Computed values

formula; space group; system; theory; remark; result; expt.
PbZrO₃ (lead zirconate); R3̄c; -; TASK; -; "onset of strong absorption (10 per μm) 4.549 eV; reflectance at 589 nm 15.42 %; refractive index at 589 nm 2.293; extinction coefficient at 589 nm 0.000; refractive index at 193 nm 2.901; extinction coefficient at 193 nm 1.496"; PbZrO3 (Pbam): refractive index 2.18 (at 589 nm, middle principal value)
Sc₃BiS₆; P2₁/m; -; r²SCAN+rVV10; -; mean electron mass 1.14 electron masses; -
Mg₃Au₂In; Pmc2₁; substitutional lead impurity at the indium site, sublattice concentration 1/4; HSE; -; substitution energy 0.39 eV; -
Pb₄SnSe₄Te; R3̄m; -; GGA-PBEsol; -; "elastic constant C44 47.69 GPa; Poisson's ratio (Hill average) 0.263; longitudinal speed of sound in a polycrystal 3.369 km/s; transverse speed of sound in a polycrystal 1.911 km/s; elastic Debye temperature 206.1 K"; Pb0.8Sn0.2Se0.8Te0.2 (alloy, Fm-3m): Debye temperature 189.3 K (from elastic constants, from measured sound speeds)
Au2Ag3; -; (0001) film, about 12 Å thick ({111} on the underlying cubic axes); GGA-PBEsol; -; "lattice constant a 2.879 Å; mean distance to the nearest neighbour 2.865 Å; height between the outermost atoms 9.342 Å"; -
Fe₂Pt₄Ni₃; C2/m; -; GGA-PBEsol; -; bulk modulus 242 GPa; -
Al₃P₂Sb; I4̄m2; substitutional germanium impurity at the aluminum site (next to 2 P and 2 Sb), sublattice concentration 1/15; r²SCAN; -; substitution energy 1.82 eV; -
WPd₄Au; Pmmm; (110) slab, 6.8 Å slab; HSE12; -; work function 5.03 eV; -
TiCo4Al5; P4/mmm; -; PBEsol+DMFT; -; "largest lasting moment of a d shell in the paramagnet 0.293 μB; largest instantaneous moment of a d shell 1.663 μB"; -
Fe₃PtPdNi₃; P4mm; neutral platinum-on-palladium antisite defect, vs. pure elements, 32 atoms/cell; GGA-PBEsol; -; defect formation energy -0.52 eV; -
YRh₂Bi₂; Pmmn; (010) slab, 7.1 Å slab; GGA-PBEsol; -; work function 3.88 eV; -
Zr₅Se₅O₃; Cm; -; BLYP; doubtful: it includes the strain energy of another functional's geometry; energy of mixing from Zr5O8 and Zr5Se8 in the R-3m structure 25.15 meV/atom; -
InBi (indium bismuthide); P6̄m2; (112̄0) slab, 15.4 Å slab; r²SCAN; -; work function 3.79 eV; -
Zn₃Si₂GeP₆; C2; -; HSE; -; volume 19.4 Å³ per atom; -
Rb₂CdSe₂O₆; R3̄m; substitutional bismuth impurity at the selenium site, sublattice concentration 1/6; N12; -; "net spin moment of the cell 1.003 μB; largest spin moment on one atom 0.230 μB"; -
Sc₈AlIn₃Se₄; R3̄m; -; r²SCAN; -; energy of formation -1.11 eV per atom; -
NbTi₂Si₂C₅; P3m1; neutral vacancy on the carbon sublattice (next to 3 Nb and 1 Si), vs. pure elements, 30 atoms/cell; r²SCAN; -; defect formation energy 0.93 eV; -
CsFeMo₂O₈; P3̄m1; -; GGA-PBEsol; not the ground state; "lattice constant a 5.706 Å; lattice constant c 7.948 Å"; a = 5.605, c = 8.012 Å (single crystal, single-crystal X-ray diffraction)
Hf₆RuAl₂; P6̄2m; neutral ruthenium-on-aluminum antisite defect, vs. pure elements, 27 atoms/cell; r²SCAN; -; defect formation energy 0.73 eV; -
MnAu₄Ag; P4/mmm; substitutional molybdenum impurity at the manganese site, sublattice concentration 1/4; AM05; "not the ground state; doubtful: it includes the strain energy of another functional's geometry"; substitution energy 1.71 eV; -
CsGaBiH; P3m1; neutral vacancy on the gallium sublattice, vs. pure elements, 36 atoms/cell; PET-OMat-S (machine-learned potential); -; defect formation energy 1.33 eV; -
BaPdZnAl; R3m; (112̄0) slab, 8.7 Å slab; r²SCAN; -; "mean distance to the nearest neighbour 2.706 Å; distance between the film's outermost nuclei 7.764 Å; shortest distance between two atoms 2.441 Å"; -
Li₂ZrO₃ (lithium zirconate); Cmmm; (100) slab, 10.5 Å slab; SCAN; -; ionization potential 5.24 eV; -
Pt₂Pd₇; P6̄2m; (101̄0) slab, 19.7 Å slab; HSE; -; density of states within about 0.2 eV of the Fermi level 1.194 states/eV per atom; -